Computed values

* Ta2NbVO10 in Pm, (100) in-plane biaxial strain of +1%: GGA-PBE theoretical VBM–CBM gap 1.32 eV
* GeZn2O3 in Cm: r2SCAN+rVV10 hole effective mass (harmonic mean over directions) 1.669 m_e
* Al2SbAs in P3m1: r2SCAN+rVV10 formation enthalpy -0.36 eV atom⁻¹
* Zr5Te2Se2 in C2/m, -1% biaxial strain in the (100) plane: DFT-LDA distance from selenium to the furthest atom in its first coordination sphere 2.839 Å, perpendicular strain ε_⊥ along the (100) normal 0.905 %
* ScNbO4 in P-4m2: GGA-PBEsol theoretical VBM–CBM gap 1.85 eV [experimental value: ScNbO4 (monoclinic wolframite-type, P2/c): band gap 4.8 eV (powder, UV-vis diffuse reflectance)]
* LiBiZr2O6 in P4/mmm: GGA-PBE atomic volume 14.1 Å³ per atom
* Sr2BiTaO6 in Amm2: DFT-LDA (remark: doubtful: it includes the strain energy of another functional's geometry) formation enthalpy -2.65 eV atom⁻¹
* RhFe4 in R-3m: GGA-PBEsol (remark: doubtful) avg. NN distance r_NN 2.490 Å, unit-cell parameter c 30.18 Å
* Li2PbSnS5 in P3m1: vdW-DF-cx density of states within about 0.2 eV of the Fermi energy 0.343 states/eV per atom
* vanadium disulfide (VS2) in P-3m1, (0001) in-plane biaxial strain of +2.4%: PBE+D3(BJ) perpendicular strain ε_⊥ along the (0001) normal -1.351 %
* CaHgCl4 in P-4m2: PBE+D3(BJ) conduction-band effective mass 0.37 m_e
* tetragonal lead titanate: GW (G₀W₀@PBE) theoretical minimum direct band gap 4.590 eV
* NbMoN2 in P-3m1, uniaxial [0001] strain of -4.5%, laterally clamped: r²SCAN (remark: doubtful) energy relative to the unstrained structure 57.51 meV/atom
* Mn2SSe in P3m1, (10-10) in-plane biaxial strain of -0.8%: GGA-PBEsol (remark: not the ground state) atomic volume 22.8 Å³ per atom
* Hg5SSe4 in R3m, uniaxial [0001] strain of +1%: Stillinger-Weber (force field) atomic volume 27.6 Å³ per atom
* zinc-blende GaN in F-43m: HSE06@PBE theoretical VBM–CBM gap 2.91 eV [experimental value: band gap 3.3 eV (zincblende, 0 K, direct)]
* MgBe2N2 in P-3m1: GGA-PBEsol lowest ω_opt(Γ) (< 0 if imaginary) 325.5 cm⁻¹, average high-frequency dielectric constant 4.663, long-wavelength refractive index n_∞ averaged over polarisation directions 2.159, linear birefringence (e-ray index minus o-ray index) 0.072
* Ti2NbMoSi4 in Pmm2: PET-OMAD-S (machine-learned potential) formation enthalpy -0.49 eV atom⁻¹
* In2ZnGe in Cmcm: GGA-PBE (remark: doubtful) atomic volume 23.2 Å³ per atom
* AuInSTe in R3m: PBE+D3(BJ) density ρ 7.004 g cm⁻³, avg. NN distance r_NN 2.550 Å, cell parameter a 4.295 Å, unit-cell parameter c 20.98 Å, mean first-shell distance at the In site 2.440 Å
* Ag3In in P-6m2: PET-MAD-S 1.6 (machine-learned potential) total energy with respect to the Cm structure 30.97 meV/atom
* Ba2ScGaO4F2 in I4/mmm, +1% biaxial strain in the (110) plane: WC (remark: doubtful) hole effective mass (harmonic mean over directions) 1.099 m_e
* MoGeO4 in Cmmm: DFT-LDA incompressibility 270 GPa
* bct tin in I4/mmm: GGA-PBEsol incompressibility 56 GPa [experimental value: bulk modulus 56.65 GPa (body-centered tetragonal, high-pressure phase, extrapolated to zero pressure, diamond anvil XRD)]
* NaGdSSe in R3m: GGA-PBEsol maximum local spin moment 6.774 μB
* MoSSe, 2D sheet, uniaxial strain of +1.5% in the sheet plane, transverse to the shortest primitive vector, no Poisson relaxation: MACE-MPA-0 (machine-learned potential) energy relative to the unstrained structure 2.775 meV/atom, 2D uniaxial stress σ (positive in tension) 1.881 N/m
* Al5InSb6 in P31m: PET-OMat-S (machine-learned potential) atomic volume 31.2 Å³ per atom
* NaLiSc2Hf4O12 in Pm: r²SCAN conduction-band effective mass 1.73 m_e
* HfZr3O8 in P-4m2: GGA-PBEsol elastic constant C33 318.8 GPa, elastic constant C44 30.69 GPa, Poisson's ratio (Hill) 0.329, aggregate compressional wave velocity V_P 6.362 km/s, v_t (polycrystal) 3.209 km/s, θ_D from the mean sound velocity 481.3 K
* AuAg3In in R3m, (0001) in-plane biaxial strain of +0.75%: r²SCAN cell parameter a 3.045 Å, unit-cell parameter c 35.03 Å, density ρ 11.25 g cm⁻³, avg. NN distance r_NN 2.894 Å, shortest Ag–neighbor distance in the first coordination shell 2.865 Å, distance from silver to the furthest atom in its first coordination sphere 3.045 Å
* CdCl2, sheet: rSCAN theoretical VBM–CBM gap 4.64 eV
* HfTiN2 in P4/mmm, (001) in-plane biaxial strain of -1%: GGA-PBEsol cell parameter a 3.065 Å, unit-cell parameter c 4.380 Å, density ρ 10.27 g cm⁻³, avg. NN distance r_NN 2.167 Å, shortest Hf–neighbor distance in the first coordination shell 2.167 Å, distance from hafnium to the furthest atom in its first coordination sphere 2.190 Å